Simulation summary

FeGe2 in I4/mcm, at 6 GPa
functional: rMGGAC
computed band gap: 0.00 eV
measured: FeGe2 (I4/mcm) at ambient pressure: band gap 0 eV (metallic, no gap)

Ba2FeH6 in Fm-3m
functional: PET-OMat-S (machine-learned potential)
longitudinal speed of sound in a polycrystal: 3.942 km/s
transverse speed of sound in a polycrystal: 2.189 km/s
elastic Debye temperature: 302.9 K

WAuNi2 in I-4m2
functional: MACE-MPA-0 (machine-learned potential)
remark: without LO-TO splitting
highest zone-center phonon: 228 cm⁻¹

Ca1 Ge1 P2 in I-42d, No. 122
functional: GGA-PBEsol
formation energy: -0.54 eV per atom

Ba1 Pd1 Y3 in Pm-3m, No. 221
functional: r²SCAN
remark: doubtful
density of states within about 0.2 eV of the Fermi level: 1.293 states/eV per atom

C2 Ge1 N2 S2 in P-1, No. 2, on the lattice of SnC2N2S2
functional: r2SCAN+rVV10
mean distance to the nearest neighbour: 1.409 Å
mean distance from the Ge site to its 2 nearest neighbours: 1.964 Å

Ba1 Mg1 Mo1 O6 Sr1 in F-43m, No. 216
functional: GGA-PBEsol
remark: without LO-TO splitting
highest zone-center phonon: 803 cm⁻¹

FePdNi2B2 in Fmm2
functional: r2SCAN+rVV10
remark: not the ground state
magnetic moment: 0.48 μB per atom

Cu3 Sb1 Te4 in I-42m, No. 121
functional: LDA
volume: 26.5 Å³ per atom

N1 Ta1 V1 in P-3m1, No. 164
functional: HSE06
remark: doubtful: it includes the strain energy of another functional's geometry
formation energy: -0.89 eV per atom

Ga1 Nb1 in Cmcm, No. 63
functional: SevenNet-0 (machine-learned potential)
volume: 16.7 Å³ per atom

ordered Na0.75Li0.25Cl in Imm2, No. 44
functional: GGA-PBEsol
longitudinal speed of sound in a polycrystal: 4.007 km/s
transverse speed of sound in a polycrystal: 1.782 km/s
elastic Debye temperature: 204.8 K

Sc2 Ti1 Zn1 in P4/mmm, No. 123
functional: optB86b-vdW
remark: doubtful: it includes the strain energy of another functional's geometry
formation energy: -0.14 eV per atom

Cs1 Li4 P2 Rb1 in Pmm2, No. 25
functional: rVV10+SOC
volume: 24.2 Å³ per atom

Bi1 La1 Na2 S4 in P2/m, No. 10
functional: SevenNet-l3i5 (machine-learned potential)
lowest optical phonon at the zone centre (negative if imaginary): 38.79 cm⁻¹

Ni2 Pt1 Ti1 in P4/mmm, No. 123
functional: GGA-PBEsol
remark: without LO-TO splitting
highest zone-center phonon: 245 cm⁻¹

AgSnF6 in P-1
functional: r²SCAN
remark: doubtful: two programs disagree under PBEsol
volume: 14.6 Å³ per atom
measured: volume 14.73 Å³/atom (diffraction)

Al1 Cu2 In1 S4 in I-42m, No. 121
functional: HSE06
computed band gap: 1.79 eV

MgNi2Ga in P4/mmm
functional: r²SCAN
volume: 12.6 Å³ per atom

N3 V1 Zn2 in Cmc2_1, No. 36, on the lattice of Zn2TaN3
functional: SOGGA
computed band gap: 1.18 eV
measured: N3 V1 Zn2 (alloy, P63mc): band gap 2.15 eV (film, optical transmittance edge)

Y4Si3GeO14 in Pm
functional: HSE06
computed smallest direct gap: 6.550 eV

Cd2 Mg1 O6 W1 in R3, No. 146, +1.5% shear strain between [0001] and [11-20]
functional: DD-r2SCANH+SOC
computed band gap: 4.61 eV

ordered GaTe0.75Se0.25 in P3m1, No. 156
functional: r2SCAN+D3(BJ)
lowest optical phonon at the zone centre (negative if imaginary): 16.78 cm⁻¹

Ru1 Si3 Sr1 in I4mm, No. 107, on the lattice of SrRuGe3
functional: r²SCAN
mean distance to the nearest neighbour: 2.603 Å
mean distance from the Si site to its first shell of neighbours: 2.593 Å